* chromium molybdenum oxide Cr3MoO6 (space group R3): r²SCAN+U density 5.63 g/cm³, energy above competing phases 15 meV/atom
* Y3C (space group Immm): rev-vdW-DF2 density 4.63 g/cm³, energy above competing phases 57 meV/atom, states at Fermi level 1.39 per eV per atom
* MoPd (space group P4/nmm): PBEsol formation energy -0.07 eV/atom
* strontium platinum selenide Sr5PtSe4 (space group R-3m): r²SCANh calculated least direct gap 2.54 eV, calculated band gap with spin-orbit coupling 2.14 eV, density 5.18 g/cm³, energy above competing phases 49 meV/atom
* gold thallium antimonide AuTlSb (space group Pna21), (0 1 0)-oriented surface: RPBE (remark: relaxed again to a volume 11% larger than its try's) adsorption energy of H by RPBE 0.49 eV, adsorption energy of OH by RPBE 0.40 eV, adsorption energy of H less that of OH by RPBE 0.09 eV
* Ti4WGe5Sb5 (space group P4/nmm): r2SCAN shear modulus 88 GPa, Young's modulus 211 GPa
* Mg4ZnS5 (space group I4/m): HSE06 calculated band gap 2.94 eV
* zinc telluride (space group P42/mnm): r²SCAN+rVV10 net magnetic moment 0.00 μB/atom
* BeSiB2N4 (space group I-4): HSE06 calculated least direct gap 4.81 eV, density 3.43 g/cm³, energy above competing phases 126 meV/atom
* scandium hafnium nitride Sc2Hf7N10 (space group P-1): r2SCAN density 10.78 g/cm³, energy above competing phases 1 meV/atom, cohesive energy 7.32 eV/atom, states at Fermi level 0.18 per eV per atom
* indium rhodium oxide In3RhO6 (space group Ia-3): r2SCAN volume 12.5 Å³/atom
* thorium monotelluride (space group I41md): r²SCAN+rVV10 volume 31.8 Å³/atom; vs lab value: ThTe (Pm-3m): volume 28.02 Å³/atom (diffraction)